Compound & Space group & System & experimental value & Theory & Atomic volume [A^3/atom] \\
\hline
GeSi3 & Cc & -1.5% uniaxial strain along [100] & - & PBEsol & 18.4 \\
RhV & Cmcm & - & RhV (P4/mmm): volume 13.58 Å³/atom (diffraction) & MACE-MPA-0 (machine-learned potential) & 13.7 \\
BiZn2SbO6 & R-3 & - & - & r2SCAN+rVV10 & 13.0 \\
ordered Cd0.25Hg0.5Zn0.25S & Cm & - & - & HISS+SOC & 23.6 \\